First-principles data

Within PBEsol, the (0 0 1) surface plane of CdIn₂ in C2/m (t_film = 15.2 Å) is found to have a surface energy σ of 0.39 J m-2. Within PBEsol, the neutral point defect Sbᵢ in Na₃Sb in Cmcm ((112̄0)-oriented, in-plane biaxial strain of -1.2%, supercell size 32 atoms) (remark: doubtful) is found to have a total spin magnetic moment of the cell of 0.249 Bohr magnetons and a largest local spin magnetic moment μ_spin of 0.047 Bohr magnetons. Within r2SCAN+D4, the (11-20) surface of Ga3AsSb2 in P3m1 (4.3 Å film) is found to have an EA of 3.87 eV. The neutral point defect Ni_Si (10-fold site) in TiNiSi₄ in R3̄m (24 atoms per supercell) was studied in LAK, where its density of states within about 0.4 eV of the Fermi energy equals 0.340 states/eV per atom. The (1 1 0) surface plane of MgPb₄SnS₆ in P2/m (t_film = 7.2 Å) was studied in PBE, where its EA equals 3.67 eV. Within PBEsol, Cd₂InSbS₄Br₂ in Cm is found to have a direction-averaged hole mass m_h (harmonic mean) of 0.755 m_e. Ni₈As₆BiSb in Fmm2 was studied in PBE, where its density of states within about 0.4 eV of the Fermi energy equals 0.608 states/eV per atom and its energy of mixing ΔE_mix (reference states: Ni₄As₃Bi and Ni₄As₃Sb, both in space group Pmm2) equals -2.412 meV atom⁻¹. The point defect In_Sn in SnMoS₄ in P6̄m2 (doped with 25% indium) was studied in PBE0, where its calculated width of the largest electronic gap close to E_F equals 0.824 eV and its calculated HOMO-LUMO energy gap ΔE_HL equals 0.000 eV. Within rev-vdW-DF2, SnPtSe₄ in C2/m is found to have a mean interlayer d-spacing of 5.525 angstrom. Within LDA, Ga substituting for V in TiVS4 in P-3m1 (under -2.4% of biaxial strain in the (0001) plane, 1 in 4) (remark: doubtful) is found to have a total spin magnetic moment of the cell of 0.540 Bohr magnetons. Within PBEsol, the point defect N_O (site 3 of 4) in monoclinic CsHSO₄ (1-in-16 replacement) is found to have a lattice parameter a of 8.210 angstrom, a lattice constant b of 5.786 angstrom, a c of 11.10 angstrom, an average nearest-neighbor distance at the 2-coordinate dopant site of 1.342 angstrom and a ΔV_atom/V_atom of 1.529 %. ordered ScIn₀.₅Ga₀.₅O₃ in R3 was studied in SevenNet-l3i5+D3(BJ) (machine-learned potential), where its transverse sound velocity v_t of the polycrystalline aggregate equals 3.623 km s⁻¹ and its elastic Debye temperature θ_D equals 534.1 K. Within PBEsol, the (010) surface of Sr2PdO3 in Immm (7.9 Å film) is found to have an EA of 3.32 eV. ordered Ga₀.₄Al₀.₆P₀.₄As₀.₆ in Cm was studied in MACE-MPA-0 (machine-learned potential), where its ΔH_f equals -0.48 eV atom⁻¹. Within PBEsol, the (0 0 1) surface plane of alpha-Sn in Fd3̄m (H-passivated thin film, t = 16.3 Å) (remark: doubtful: the gap is so narrow that the bands may be crossed or inverted) is found to have a calculated direct band gap of 0.082 eV. Experiment gives bulk Sn (α, Fd-3m) a band gap of 0.0 eV (0 K). Within rigid-ion Morse (force field), the (110) surface of rock-salt BaO in Fm-3m (7.9 Å film) is found to have a surface energy σ of 1.00 J m-2. Within PBEsol, the neutral point defect V_Ni (next to 6 Al, 2 Co, 4 Ni and 2 Ti) in TiCoNi₂Al₂ in Amm2 (24-atom supercell, elemental reference states) is found to have a defect formation energy of 1.30 eV. Within HSE06@PBE, the (112̄0) surface plane of ordered Cd₀.₅Zn₀.₅Se in P3m1 (t_film = 6.2 Å) is found to have a calculated direct band gap of 2.836 eV. In the lab, bulk Cd0.5Zn0.5Se (alloy, F-43m) shows a band gap of 2.1 eV (experimental value quoted from Adachi's 2009 compilation). CdAs in Pbca was studied in LDA, where its average volume per atom equals 22.9 Å3/atom. Within rSCAN, W substituting for V (next to 6 N) in RuVCN in P3m1 (1 in 8) (remark: doubtful: it includes the strain energy of another functional's geometry) is found to have an energy of substitution of 1.42 eV. Within PBE+D3, InGaAl₄N₆ in Cm is found to have a ΔH_f of -1.06 eV atom⁻¹. Within revTPSS, ordered NiPt₃Ge₀.₅Si₁.₅ in Pm is found to have a density of states within about 0.4 eV of the Fermi energy of 0.274 states/eV per atom. Within HSE06, Pb₃ZrTi₂O₉ in Pm is found to have a calculated width of the largest electronic gap close to E_F of 3.326 eV and a calculated HOMO-LUMO energy gap ΔE_HL of 3.326 eV. YInO₃ in Pm was studied in PBEsol (remark: doubtful), where its direction-averaged hole mass m_h (harmonic mean) equals 1.523 m_e.